First-principles data

1. Mg2GeO4 (Imma), at 4 GPa: PBEsol average volume per atom 10.1 Å^3/atom; vs experiment: Mg2GeO4 (Fd-3m) at ambient pressure: volume = 10.01 Å³/atom (diffraction)
2. cesium potassium iodide Cs3KI4 (Cmmm): PBEsol formation energy per atom -1.68 eV per atom
3. Fr2MoOBr5 (I4mm), on the lattice of Fr2MoOCl5: HISS (remark: without LO-TO splitting) maximum zone-center phonon frequency (no LO-TO splitting) 1052 cm⁻¹
4. CaVZnF6 (P312): PBEsol G_Hill 25.92 GPa, VRH Young's modulus 70.10 GPa, elastic constant C11 120.4 GPa, elastic constant C12 72.87 GPa, elastic constant C13 66.60 GPa, elastic constant C33 81.84 GPa
5. scandium gallium aluminum nitride ScGa2Al2N5 (R3m), +1% biaxial strain parallel to (0001), zero out-of-plane strain: r2SCAN frequency of the lowest Γ-point optical mode (negative values denote imaginary frequencies) 69.76 cm⁻¹
6. Ga3Al2P3As2 (Imm2): MACE-MPA-0 (machine-learned potential) Debye temperature derived from elastic moduli 391.0 K
7. HgZn3SeTe3 (Pmm2), sheared by +1.12% between the [100] and [010] axes: LDA strain energy per atom 0.161 meV atom⁻¹, τ 0.166 GPa
8. nickel germanide Ni3Ge (P6_3/mmc), under uniaxial strain of -2.4% in the [1-100] direction: r2SCAN+rVV10 average volume per atom 10.8 Å^3/atom
9. Mg4SiSn (P4/mmm): PET-OMAD-S (machine-learned potential) formation energy per atom -0.17 eV per atom
10. intermetallic RuRh3Al4 (Pmmm): LDA DOS within ~0.2 eV of EF 0.175 states/eV per atom
11. Cd2SnPbPAs3 (P1): r2SCAN frequency of the lowest Γ-point optical mode (negative values denote imaginary frequencies) 43.53 cm⁻¹
12. intermetallic Mg4Cu3AgAl4 (P2/m): PBEsol formation energy per atom -0.18 eV per atom